triclinic V3Sr3Sb2O14 in No. 2 was studied in r2SCAN, where its V/N equals 14.7 A^3/atom.
Within r2SCAN, MnNb2O6 in Pbcn is found to have a V/N of 11.7 A^3/atom. Experiment gives it a volume of 11.73 Å³/atom (diffraction).
Within r2SCAN, orthorhombic Fe10V2Tb in No. 71 is found to have a V/N of 13.4 A^3/atom.
tetragonal WTa2 in No. 139 was studied in r2SCAN, where its V/N equals 17.2 A^3/atom.
Within r2SCAN, Tl2Pt3SnS6 in P-3m1 is found to have a V/N of 23.6 A^3/atom.
rhombohedral NbCu3Te3S in No. 160 was studied in r2SCAN, where its V/N equals 25.1 A^3/atom.
LiCa2Ga3 in Cm was studied in r2SCAN, where its V/N equals 21.7 A^3/atom.
Within HSEsol, CuHg2AlS4 in I-4 is found to have a V/N of 21.2 A^3/atom.
monoclinic MoFeLaCaO6 in No. 7 was studied in r2SCAN+U, where its V/N equals 12.2 A^3/atom.
Within r2SCAN, orthorhombic SnPd2Ba in No. 59 is found to have a V/N of 26.1 A^3/atom.
Within r2SCAN, orthorhombic Y2SbSe in No. 59 is found to have a V/N of 26.9 A^3/atom.
monoclinic calcium molybdenum oxide in No. 12 was studied in HSE06, where its V/N equals 16.9 A^3/atom. When CaMoO4 (I41/a) is measured, the volume is 12.99 Å³/atom (298 K, diffraction).